Computed values

Mg$_{3}$FeB$_{8}$ (Cmmm), +0.5% biaxial strain in the (001) plane by r2SCAN (remark: doubtful) -> energy relative to the unstrained cell 0.526 meV/atom, mean in-plane stress, positive in tension 2.022 GPa
TiWAl$_{6}$ (Cmmm) by AM05 (remark: doubtful: it includes the strain energy of another functional's geometry) -> formation energy -0.3 eV/atom
Rb2AgSbCl6 (Fm-3m) by PBEsol -> volume 29 Å³/atom
Cd$_{7}$Si (P4/mmm) by r2SCAN (remark: doubtful) -> density of states within about 0.2 eV of the Fermi level 0.367 states/eV per atom
Sc$_{7}$AlN$_{8}$ (P2/m) by PBE -> formation energy -1.8 eV/atom
GeSiO$_{4}$ (Pmn2$_{1}$) by SevenNet-l3i5 (machine-learned potential) -> volume 9 Å³/atom
Ba$_{3}$HfSn$_{2}$O$_{9}$ (P4/mmm), +0.5% uniaxial strain along [110] by PBEsol -> lattice constant a 4.146 Å, lattice constant c 12.34 Å, density 7.608 g/cm³, mean distance to the nearest neighbour 2.234 Å, shortest distance from O to its first shell of neighbours 2.053 Å, longest distance from O to its first shell of neighbours 2.073 Å
Ag3Cu3Sn2 (P-6m2) by r2SCAN -> formation energy 0.1 eV/atom
MgZnO$_{2}$ (P$\bar{4}$m2), -2.4% biaxial strain in the (110) plane, other dimensions held by PBE+D3(BJ) -> hole mass (harmonic mean over directions) 0.848 m_e, energy relative to the unstrained cell 12.76 meV/atom, mean in-plane stress, positive in tension -7.141 GPa
Sr2NbGaO6 (Fm-3m) by PBE+rVV10L -> computed smallest direct gap 3.268 eV; vs measured: Sr2NbGaO6 (I4/m): band gap 3.8 eV (powder, diffuse reflectance)
SbVSe$_{4}$ (P$\bar{6}$m2) by LDA (remark: doubtful: it includes the strain energy of another functional's geometry) -> formation energy -0.3 eV/atom
GaAl$_{3}$Sb$_{2}$As$_{2}$ (R3m) by PBE0 -> computed band gap 1.2 eV
EuTiO3 (Pm-3m), +2.4% biaxial strain in the (110) plane, other dimensions held by SevenNet-0 (machine-learned potential) -> energy relative to the unstrained cell 17.04 meV/atom, mean in-plane stress, positive in tension 8.844 GPa
Zr$_{2}$WMoN$_{4}$ (Cm), +1% biaxial strain in the (001) plane by r2SCAN -> density of states within about 0.2 eV of the Fermi level 0.282 states/eV per atom, energy relative to the unstrained cell 4.114 meV/atom, mean in-plane stress, positive in tension 6.127 GPa
SnSi3C2Ge2 (Pm), at 5 GPa by rev-vdW-DF2 -> density of states within about 0.2 eV of the Fermi level 0.238 states/eV per atom
CaZrSi2 (Amm2), +1% biaxial strain in the (001) plane by PBEsol -> lattice constant a 3.761 Å, lattice constant b 4.091 Å, lattice constant c 10.28 Å, density 3.938 g/cm³, mean distance to the nearest neighbour 2.635 Å, shortest distance from Zr to its first shell of neighbours 2.831 Å
TaVSe$_{5}$ (Pm) by PBEsol -> density of states within about 0.2 eV of the Fermi level 0.722 states/eV per atom, spin polarisation near the Fermi level 37.67 %, largest spin moment on one atom 0.956 μB
BaCdBiF (P4/nmm), +2% uniaxial strain along [001] by PET-MAD-S 1.6 (machine-learned potential) -> energy relative to the unstrained cell 0.768 meV/atom, uniaxial stress, positive in tension 0.477 GPa
Ba$_{3}$SrRu$_{2}$O$_{9}$ (P$\bar{3}$m1) by PBE -> density of states within about 0.4 eV of the Fermi level 0.552 states/eV per atom, spin polarisation near the Fermi level 14.27 %
SrAl$_{2}$PbO$_{6}$ (R32) by SevenNet-0 (machine-learned potential) -> lowest optical phonon at the zone centre (negative if imaginary) -131.0 cm⁻¹
alpha-PbO2-type tin dioxide (Pbcn) by rigid-ion Morse (force field) -> shear modulus (Hill average) 110.4 GPa, Young's modulus (Hill average) 281.5 GPa, Poisson's ratio (Hill average) 0.275, longitudinal speed of sound in a polycrystal 7.107 km/s, transverse speed of sound in a polycrystal 3.960 km/s, elastic Debye temperature 575.9 K; vs measured: SnO2 (P42/mnm): Young's modulus 236 GPa (298 K), Poisson's ratio 0.29 (298 K), longitudinal speed of sound 7.046 km/s (single crystal, Voigt-Reuss-Hill average of ultrasonic elastic constants), Debye temperature 570 K; SnO2 (rutile, P42/mnm): shear modulus 101.67 GPa (298 K, Hill average from single-crystal constants, ultrasonic pulse), transverse speed of sound 3.818 km/s (298 K, Hill average from single-crystal constants, ultrasonic pulse)
simple cubic tin by PBE -> density of states within about 0.2 eV of the Fermi level 0.595 states/eV per atom, mean Fermi velocity 13.03 10⁵ m/s
In$_{6}$AlAs$_{7}$ (Cm), +1.6% uniaxial strain along [100] by HSE03 -> computed smallest direct gap 0.446 eV
HfTi$_{2}$VO$_{8}$ (Pmmm), +2% uniaxial strain along [001], other dimensions held by PBE -> net magnetic moment 0.1 μB/atom